Computed values

Calculations on tetragonal ruthenia (P4_2/mnm, No. 136) with GFN1-xTB (tight binding) yield a volume per atom of 10.6 Å³ per atom. Experiment gives it a volume of 10.45 Å³/atom (diffraction). Calculations on a nanosheet of HfZrS2Se2 (in-plane ε_xx = ε_yy = +1.5%) with PBE0@PBE yield an ionization potential of 6.86 eV. Calculations on tetragonal Sn5Cu3O8 (P4mm, No. 99) (ε_biax = -2.25% in the (001) plane, all other strains zero) with DFT-PBEsol yield a density of states N(E) averaged over approximately E_F ± 0.4 eV of 0.265 states/eV per atom. With DFT-PBEsol, we obtain for wurtzite boron monophosphide a theoretical electronic band gap of 0.83 eV. Experimentally, BP (F-43m) has a band gap of 2.0 eV (300 K). With LAK, we obtain for orthorhombic Na2CdSiO4 (C222_1, No. 20) a theoretical minimum direct energy gap of 3.075 eV. Calculations on rhombohedral RuCo3Si8 (R-3m, No. 166) (at 6 gigapascals) with DFT-r2SCAN yield a volume per atom of 12.7 Å³ per atom. Calculations on α-anhydrous beryllium sulfate (-3% [110] uniaxial strain, lateral dimensions fixed) with DFT-PBEsol (remark: without LO-TO splitting) yield a top zone-centre optical mode of 1099 1/cm. Calculations on monoclinic Pb2SeTe (P2/m, No. 10) (P2/m-type ordering) with DFT-PBE yield an enthalpy of formation of -0.48 eV atom⁻¹.